Computed values

formula & space group & case & theory & remark & result & experiment \\
\hline
Ag1 Nb1 Zr2 & P4/mmm, no. 123 & - & PBEsol+DMFT & - & maximum long-time d-shell magnetic moment in the paramagnetic phase 0.180 Bohr magnetons; highest instantaneous on-site magnetic moment of the d electrons 1.761 Bohr magnetons; quasiparticle mass renormalization 1.054 & - \\
Cu1 Se2 Tl1 & I$\bar{4}$2d, no. 122 & - & r2SCAN+SOC & - & formation energy from the elements -0.30 eV atom⁻¹ & formation enthalpy = -97.22 kJ/mol (298 K, EMF with liquid electrolyte) \\
Al1 Rb1 Si1 & P6$_3$/mmc, no. 194 & on the lattice of KAlSi & DFT-r2SCAN & - & lowest zone-centre optic mode frequency (negative when imaginary) 64.48 cm⁻¹ & - \\
BeZnGe2As4 & I-4 & - & SevenNet-l3i5+D3(BJ) (machine-learned potential) & - & volume per atom 21.0 Å³ per atom & - \\
C1 Cl2 Lu1 Sc1 & P2/m, no. 10 & - & HSE06+D3(BJ) & - & volume per atom 18.5 Å³ per atom & - \\
Ge4 O9 Sr1 & C2, no. 5 & - & DFT-PBEsol & without LO-TO splitting & highest-frequency Γ mode without LO–TO splitting 860 cm⁻¹ & - \\
Os1 V5 & Cmmm, no. 65 & - & MACE-MPA-0 (machine-learned potential) & - & bulk modulus B$_0$ 251 GPa & - \\
Cl4 F2 Fr1 Ru1 & P$\bar{1}$, no. 2 & - & DFT (LDA) & not the ground state & maximum spin magnetic moment on a single atom 1.833 Bohr magnetons & - \\